Calculated properties

1T-VTe2 [P-3m1], sheet, 5 layers
functional: optB86b-vdW
DOS near E_F (about ±0.2 eV): 0.729 states/eV per atom
DOS spin polarization near E_F: -4.36 %
largest atomic spin magnetic moment: 0.588 μ_B

wurtzite gallium nitride, (10-10) surface, 8.4-Å-thick slab
functional: DFT-PBE
EA: 4.1 eV
measured: electron affinity 4.06 eV ((10-10) face, scanning tunnelling spectroscopy in vacuum)

AlScYN3 [No. 47]
functional: PET-OMat-S (machine-learned potential)
Voigt–Reuss–Hill shear modulus: 115.2 GPa
E_Hill: 285.9 GPa
largest normal-mode wavenumber at the simulation cell's Brillouin-zone center: 687.3 cm⁻¹

Al2GaScO6 [No. 146], point defect v_Al^0 (site 1 of 2), 40-atom simulation cell, with respect to the elemental phases
functional: DFT-PBEsol
remark: doubtful: it includes the strain energy of another functional's geometry
formation enthalpy: 12.3 eV

WTaTe4 [No. 8], free-standing 2D crystal, number of layers: 1
functional: SevenNet-l3i5 (machine-learned potential)
remark: doubtful: it includes the strain energy of another functional's geometry
heat of formation: -0.2 eV atom⁻¹

ordered Mo0.5W0.5SSe, free-standing 2D crystal
functional: DFT-PBEsol
remark: doubtful
EA: 4.2 eV

Ir2Se3 [Pbcn], (010) surface, 9.5 Å film
functional: DFT-PBE
remark: doubtful: it includes the strain energy of another functional's geometry
surface formation energy: 1.1 J/m^2

tantalum pentoxide [No. 59], (010) surface, 19.7-Å-thick slab
functional: DFT (LDA)
remark: doubtful: it includes the strain energy of another functional's geometry
surface formation energy: 1.1 J/m^2

ordered Sc0.5Al0.5N [No. 166]
functional: DFT-PBEsol
a-axis length: 3.033 Å
lattice constant c: 14.70 Å
crystal density: 4.252 g cm⁻³
mean nearest-neighbour distance: 2.111 Å
min. internuclear distance: 2.084 Å

Ge2SSe [P21/m]
functional: rev-vdW-DF2
average layer-to-layer distance: 5.397 Å

Si6Ge5Sn [No. 156], point defect v_Si^0 (site 4 of 6), 36-atom supercell
functional: DFT-PBE
remark: doubtful: the moment doesn't fit the electron count, so bands are partly filled on this k-mesh
net spin magnetisation per cell: 0.667 μ_B
largest atomic spin magnetic moment: 0.040 μ_B

rock-salt PbS [Fm-3m], (001) surface, 17.5 Å film
functional: DFT-PBE
computed minimum vertical band gap: 0.928 eV
measured: bulk PbS (rocksalt, Fm-3m): smallest direct gap 0.41 eV (300 K)

pentatantalum trisilicide [No. 69], point defect As_Si (9-fold site), substituted fraction x = 1/12
functional: DFT-PBE
DOS near E_F (about ±0.4 eV): 0.385 states/eV per atom

selenium [No. 55], (110) surface, 7.2-Å-thick slab
functional: DFT (LDA)
remark: doubtful
DOS near E_F (about ±0.2 eV): 0.450 states/eV per atom

PtTe [R-3m], neutral Te interstitial, 28-atom cell
functional: rev-vdW-DF2
DOS near E_F (about ±0.4 eV): 0.452 states/eV per atom

Nb2TaK3O9 [No. 38], point defect v_Nb^0, 30-atom supercell
functional: DFT-PBEsol
remark: doubtful: the moment doesn't fit the electron count, so bands are partly filled on this k-mesh
net spin magnetisation per cell: 2.898 μ_B
largest atomic spin magnetic moment: 0.817 μ_B

ordered Hf0.5Zr0.5GeO4 [No. 5], point defect Sb_Ge (site 2 of 2), substituted fraction x = 1/4
functional: DFT-PBEsol
remark: doubtful: it relaxed to a cell whose proportions differ from the given one's by over 8%
substitutional energy: 2.7 eV

TiNbGe2Si2 [C2], (100) surface, 4.3 Å film
functional: DFT-PBEsol
surface formation energy: 1.6 J/m^2

TiTe2, sheet
functional: rSCAN
DOS near E_F (about ±0.4 eV): 0.370 states/eV per atom

Ge3H, free-standing 2D crystal, H → Br in the outermost H layer
functional: DFT (LDA)
EA: 5.4 eV

ordered SnSSe0.25Te0.75 [No. 160], point defect Sn_Te^0, 24-atom simulation cell, with respect to the elemental phases
functional: r2SCAN+D3(BJ)
remark: doubtful: it includes the strain energy of another functional's geometry
formation enthalpy: 0.7 eV

strontium lanthanum gallate [No. 107], point defect Sr_La^0, 35-atom supercell
functional: DFT-PBEsol
average outward displacement of the defect's nearest neighbors: 0.077 Å
max. displacement of host atoms: 0.153 Å

barium iron niobate [No. 38], point defect v_O^0 (next to 1 Nb), 30-atom simulation cell, with respect to the elemental phases
functional: DFT-PBE
remark: not the ground state
formation enthalpy: 3.6 eV

orthorhombic perovskite calcium zirconate
functional: DFT-PBE
volume per atom: 13 Å³ per atom
measured: volume 12.87 Å³/atom (diffraction)